DFT results

La on the Ca site in CaSc2TiO6 (calcium scandium titanium oxide) (R3, No. 146) was studied in r2SCAN with HSE06 band edges (remark: further charges may be stable), where its full width at half maximum of the emission band at room temperature for hole capture at charge 0 equals 0.65 eV. Within r²SCAN, the (110) face of BaNb5O8 (barium niobium oxide) (P4/m, No. 83) (top layer O (out of NbO2), then NbO (out of NbO2), NbO2 and BaNb) is found to have a direction-averaged surface stress (tensile positive) of 1.5 N/m. Zn on the P site in NaZnP (sodium zinc phosphide) (P4/nmm, No. 129) was studied in HSE06, where its E(2+/+) - E_VBM equals 0.05 eV, its E_CBM - E(2+/+) equals 1.71 eV, its E(+/0) - E_VBM equals 0.51 eV, its E_CBM - E(+/0) equals 1.25 eV, its E(0/-) - E_VBM equals 1.06 eV and its E_CBM - E(0/-) equals 0.71 eV. Within HSE06, Mg on the Si site in α-quartz SiO2 is found to have an E(-/2-) - E_VBM of 3.03 eV and an E_CBM - E(-/2-) of 4.76 eV. Within r2SCAN+rVV10, the (101) face of Hg3CdS4 (mercury cadmium sulfide) (I-42m, No. 121) (top layer a half layer of Hg, then S, Hg, S and Cd) is found to have an E_surf of 0.5 J/m2. Within r2SCAN+U, the (100) face of BaLa2NiO5 (barium lanthanum nickel oxide) (Immm, No. 71) (top layer BaLa2NiO5, then BaLa2NiO5) is found to have a direction-averaged surface stress (tensile positive) of 0.0 N/m. In experiments on Cu2SnS3 (Cc), the formation enthalpy is -263.8 kJ/mol (powder, measured enthalpy of 2CuS + SnS reaction). Within r²SCAN, monoclinic Cu2SnS3 is found to have a formation enthalpy of -0.4 eV per atom. Within r2SCAN with HSE06 band edges, the K vacancy in α-KHF2 (I4/mcm, No. 140) (growth conditions giving the lowest defect formation energy) (remark: further charges may be stable) is found to have a charge-state 0 formation energy (EF at the VB maximum) of 0.73 eV and a charge-state -1 formation energy (EF at the VB maximum) of 3.77 eV. The (10-10) surface of C40 VSi2 (P6222) (ending in V over 2 Si and, on the other side, ending in 2 Si over Si) was studied in r²SCAN, where its average surface energy of the two slab faces equals 2.36 J/m2 and its average tensile surface stress (τ11 + τ22)/2 equals 1.4 N/m. Y on the Cd site in CdO (cadmium oxide) (Fm-3m, No. 225) (growth conditions giving the lowest defect formation energy) was studied in r2SCAN with HSE06 band edges (remark: Its formation energy is below zero at every Fermi level, so either the crystal takes up this defect in bulk, or a competing phase that would limit it isn't listed), where its formation energy with the Fermi level at midgap equals -1.55 eV. The (102) face of MgHg2CdSe4 (magnesium mercury cadmium selenide) (I-42m, No. 121) (top layer MgHg2CdSe4, then MgHg2CdSe4, from the bulk band edges) was studied in r2SCAN+rVV10, where its electron affinity (EA) equals 5.2 eV. The (01-12) face of Mg5Ni3O8 (magnesium nickel oxide) (R-3m, No. 166) (top layer Mg3NiO4, then Mg2Ni2O4, from the bulk band edges) was studied in r2SCAN+U, where its VBM depth below vacuum equals 5.0 eV. Within r2SCAN with HSE06 band edges, Al on the Si site in LiSi2N3 (Cmc2_1, No. 36) (remark: further charges may be stable) is found to have an unpaired electron number in the q = 0 state of 1 and an unpaired electron number in the q = -1 state of 0.00. The (112) face of β-CrPO4 (top layer O, then O) was studied in r2SCAN+U, where its perpendicular relaxation of the outermost oxygen atoms away from the slab's central plane equals -0.27 Å. N on the O site in HfZrO4 (hafnium zirconium oxide) (Cmmm, No. 65) (at (x, y, z) = (0.3, 0, 0), Wyckoff 4g) was studied in HSE06, where its emission bandwidth at room temperature for electron capture by a center of charge 0 equals 0.71 eV. A random alloy of Ag0.25Cu0.75CrSe2 (R3m, No. 160) was studied in HSE06, where its theoretical energy gap equals 1.0 eV. Within r2SCAN with HSE06 band edges, a N interstitial in baddeleyite-type NbON (P2_1/c, No. 14) (remark: further charges may be stable) is found to have an emission bandwidth at room temperature for electron capture by a center of charge 0 of 0.52 eV. A random alloy of Mg1.524Ti0.476Rh (I4/mmm, No. 139) was studied in r²SCAN, where its mean nearest-neighbour Ti–Ti distance equals 3.13 Å, its average Ti–Mg nearest-neighbor distance equals 3.11 Å, its average Ti–Rh nearest-neighbor distance equals 2.55 Å, its mean nearest-neighbour Mg–Mg distance equals 3.08 Å and its average Mg–Rh nearest-neighbor distance equals 2.71 Å. Within r2SCAN+rVV10 with HSE06 band edges, Se on the Zn site in Zn2TeSe (R3m, No. 160) (3a (0, 0, 0)) is found to have an E(2+/+) - E_VBM of 0.06 eV, an E_CBM - E(2+/+) of 1.49 eV, an E(+/0) - E_VBM of 0.28 eV, an E_CBM - E(+/0) of 1.27 eV, an E(0/2-) - E_VBM of 1.02 eV and an E_CBM - E(0/2-) of 0.52 eV. A random alloy of SnO0.744S1.256 (P-3m1, No. 164) was studied in r2SCAN+rVV10 (remark: The cell didn't keep the structure that is given, since its atoms lie 0.36 Å (rms) from their sites, so its values are those of a distorted form), where its ⟨Sn–S⟩ bond length equals 2.55 Å and its ⟨Sn–O⟩ bond length equals 2.13 Å. The (0001) face of Tl2TiF6 (thallium titanium fluoride) (P-3m1, No. 164) (top layer Tl, then 3 F) was studied in r²SCAN, where its perpendicular relaxation of the outermost thallium atoms away from the slab's central plane equals -0.26 Å. The (101) face of BaAl2Ge2 (barium aluminum germanide) (Pnma, No. 62) (top layer Ba (out of BaAl), then Al and, on the other side, top layer Ge, then Al (out of BaAl) and BaAl) was studied in r²SCAN, where its average surface energy of the two slab faces equals 0.82 J/m2 and its average tensile surface stress (τ11 + τ22)/2 equals 0.8 N/m. The (010) surface of CrSnO4 (P21/c) (ending in O over O and CrSn) was studied in r²SCAN, where its site-projected magnetic moment of the outermost Cr atoms equals 1.01 μ_B. Within r²SCAN, the (001) face of Ba3Y2O6 (barium yttrium oxide) (I4/mmm, No. 139) (top layer O, then Ba, from the bulk band edges) is found to have a VBM depth below vacuum of 4.3 eV.